DFT results

Formula, Space group, Functional, Calculated minimum direct band gap with spin-orbit coupling [eV], measured
C16H16HgN2O8S2, "P-1, No. 2", r2SCAN+rVV10, 2.58, -
Cs2NaLiTe2, "Ibam, No. 72", r2SCAN+rVV10, 2.52, -
KLaSiTe4, "P21, No. 4", r2SCAN+rVV10, 1.41, -
Ta3SeI4Br3, "P3m1, No. 156", r2SCAN+rVV10, 0.93, -
KSbTe2S6, R3, r2SCAN+rVV10, 1.15, -
Pa2MoO6, I4/mmm, r²SCAN, 0.25, -
AcHBr2, P63/mmc, r2SCAN+rVV10, 4.72, -
PbHgS2, R-3m, r2SCAN+rVV10, 2.10, -
RaY2Si3O10, "P21/m, No. 11", r²SCAN, 5.47, -
Bi2Sn2Te2S3, "P-3m1, No. 164", r2SCAN+rVV10, 0.15, -
Na3TlY2O6, "C2/m, No. 12", r²SCAN, 2.61, -
CsK2Bi, "Fm-3m, No. 225", r2SCAN+rVV10, 0.64, -
C4H14Br4N2Sn, P21/c, r2SCAN+rVV10, 3.06, -
Ra2AcTaO6, "C2/m, No. 12", r²SCAN, 3.98, -
Ca2ZnWN4, "Pmn21, No. 31", r²SCAN, 2.75, -
antimony sesquioxide (Sb2O3), "C2/m, No. 12", r2SCAN+rVV10, 2.30, "Sb2O3 (Pccn): band gap 3.32 eV (powder, UV-Vis diffuse reflectance)"
ordered SrI0.5Cl1.5, "Amm2, No. 38", r2SCAN+rVV10, 4.49, -
SbH3F8, P21, r2SCAN+rVV10, 5.54, -
Y2Bi2O7, "P21, No. 4", r²SCAN, 0.25, -
C9H11IO3, "P-1, No. 2", r2SCAN+rVV10, 4.12, -
Ra3SrTe4, "Cmmm, No. 65", r2SCAN+rVV10, 1.82, -
LiPtInO4, Imma, r²SCAN, 2.05, -
C15H12AuNO2, "P-1, No. 2", r2SCAN+rVV10, 2.49, -
RaSrAl4O8, "Imm2, No. 44", r²SCAN, 5.32, -
K4IBr2Cl, Imma, r2SCAN+rVV10, 4.43, -
Pt5In2S6, "P21/c, No. 14", r²SCAN, 0.46, -
YBiCu2O2S2, "P4mm, No. 99", r²SCAN, 0.88, -
RbTl3I4, "Cmmm, No. 65", r2SCAN+rVV10, 2.11, -
Rb2AuInBr6, "P1, No. 1", r2SCAN+rVV10, 2.31, -
Ac2ZnSnO6, "P21/c, No. 14", r²SCAN, 3.29, -
Tl2InGaI4, "P2/m, No. 10", r2SCAN+rVV10, 1.29, -
RaCaMgBi2, "Cmc21, No. 36", r2SCAN+rVV10, 0.35, -